NaZn2BO3F2 (R-3c, #167), at 5 GPa / SevenNet-0 (machine-learned potential) / enthalpy relative to the R32 structure -0.010 meV/atom
TiTaN2O (Fmmm, #69) / DFT (LDA) / net moment 0.00 μB/atom
AgCuPdSb (F-43m, #216) / DFT-r2SCAN / density of states within about 0.2 eV of the Fermi level 0.265 states/eV per atom / mean Fermi velocity 9.136 10⁵ m/s
beta-Si3N4 (P6_3/m, #176), +2.25% uniaxial strain along [0001] / WC / lowest optical phonon at the zone centre (negative if imaginary) 167.5 cm⁻¹
CdSnP2 (P3m1) / DFT-PBEsol / lattice constant a 4.151 Å / lattice constant c 6.795 Å / density 4.800 g/cm³ / mean distance to the nearest neighbour 2.503 Å / shortest distance from Cd to its first shell of neighbours 2.484 Å / longest distance from Cd to its first shell of neighbours 2.632 Å; vs expt.: CdSnP2 (chalcopyrite, I-42d): density 4.85 g/cm³ (298 K, X-ray)
Cd2AsCl (P3m1) / PET-OMAD-S+D3(BJ) (machine-learned potential) / bulk modulus 31 GPa
HfZrTiSe6 (P3m1, #156) / DFT-r2SCAN (remark: doubtful) / density of states within about 0.2 eV of the Fermi level 0.381 states/eV per atom
TaNbVSi6 (P2, #3) / SevenNet-l3i5 (machine-learned potential) / energy of formation -0.48 eV/atom
LaCeLi2Sn2 (P-6m2, #187), on the lattice of LaCeCu2Sn2 / DFT-PBEsol / net moment 0.12 μB/atom
TiMoS4 (P-6m2, #187), -0.5% uniaxial strain along [1-100] / rev-vdW-DF2 (remark: doubtful) / density of states within about 0.2 eV of the Fermi level 0.184 states/eV per atom
ZrTiN2 (P2/m, #10), -1.2% uniaxial strain along [001] / DFT-PBEsol / density of states within about 0.4 eV of the Fermi level 0.372 states/eV per atom / energy relative to the unstrained cell 1.745 meV/atom / uniaxial stress, positive in tension -4.478 GPa
low quartz (SiO2) / DFT (LDA) / volume 12.3 Å³/atom; vs expt.: volume 12.57 Å³/atom (diffraction)
AlGaN2 (P4/mmm), -0.5% uniaxial strain along [110] / DFT-PBEsol / static permittivity 30.3
La2YScO6 (P3m1) / SCAN / calculated band gap 3.96 eV
PdNi7Si8 (Cm, #8) / RPBE (remark: doubtful: it includes the strain energy of another functional's geometry) / energy of formation -0.41 eV/atom
elpasolite Cs2LiYCl6 (Fm-3m, #225) / DFT-r2SCAN / lowest optical phonon at the zone centre (negative if imaginary) 49.88 cm⁻¹ / mean electronic relative permittivity 2.808